r2SCAN+rVV10 run on Pt3ScGe in P4mm, No. 99, using the YPt3Ge cell parameters finished: calculated energy gap = 0.00 eV
DFT-r2SCAN run on Zn4SnSe5 in I-4m2, No. 119 finished: hole conductivity effective mass (directional harmonic mean) = 0.834 m₀
Stillinger-Weber (force field) run on Cd2Hg2SeTe3 in P3m1 finished: c44 = 16.21 GPa, ν_H = 0.321, longitudinal sound speed in the polycrystalline material = 3.135 km s⁻¹, transverse sound velocity v_t of the polycrystalline aggregate = 1.609 km s⁻¹, Debye temperature Θ_D from the average sound velocity = 168.3 K
DFT-r2SCAN run on In2CoFe4 in R-3m, No. 166, +1.5% uniaxial deformation along [0001] finished: DOS near E_F (about ±0.2 eV) = 0.596 states/eV per atom, spin polarization near the Fermi level = -42.15 %, maximum site-projected spin moment = 2.733 Bohr magnetons
DFT-PBEsol run on MgNi2O4 in I41/a, spins alternating (001) planes finished: volume = 9.8 Å³/atom
vdW-DF2 run on Bi3Ba6N2 in I4/mmm, No. 139 finished: DOS near E_F (about ±0.4 eV) = 1.244 states/eV per atom
DFT-r2SCAN run on rock-salt GaTe in Fm-3m finished: volume = 25.2 Å³/atom [measured: GaTe (C2/m): volume = 29.94 Å³/atom (diffraction)]
DFT-HSE06 run on Ni2VZrSi4 in P4mm, No. 99 finished: calculated energy gap = 0.00 eV